First-principles data

Ba4PbO5 in I4
functional: HSE06 hybrid DFT
remark: without LO-TO splitting
highest Γ-point phonon frequency: 411 1/cm

SOCl2 in P21/m
functional: rVV10
remark: without LO-TO splitting
highest Γ-point phonon frequency: 1173 1/cm

orthorhombic ordered In0.8Ga0.2As in Imm2, orthorhombic
functional: r2SCAN meta-GGA
remark: without LO-TO splitting
highest Γ-point phonon frequency: 245 1/cm
experimental value: In0.8Ga0.2As (alloy, F-43m): highest zone-centre phonon 250 cm⁻¹ (far-infrared reflectivity)

tetragonal Sc2 Te1 in I4/mmm, tetragonal
functional: BEEF-vdW
remark: without LO-TO splitting
highest Γ-point phonon frequency: 280 1/cm

CrB-type molybdenum monoboride, -0.5% isotropic strain within the (010) plane
functional: PET-OMat-S (machine-learned potential)
remark: without LO-TO splitting
highest Γ-point phonon frequency: 666 1/cm

MoCd4 in Im-3m, on the lattice of MoIn4
functional: HISS
remark: doubtful; without LO-TO splitting
highest Γ-point phonon frequency: 258 1/cm

trigonal O6 Ru2 Sr1 in P-31m, trigonal, -1.6% isotropic strain within the (10-10) plane
functional: GGA-PBEsol
remark: without LO-TO splitting
highest Γ-point phonon frequency: 661 1/cm
experimental value: unstrained O6 Ru2 Sr1 (layered hexagonal, Ru honeycomb, P-31m): highest zone-centre phonon 632.5 cm⁻¹ (powder, 300 K, polarized Raman)

CuSnF6 in P-1, -4.5% uniaxial strain along [010], other dimensions held
functional: r2SCAN meta-GGA
remark: without LO-TO splitting
highest Γ-point phonon frequency: 613 1/cm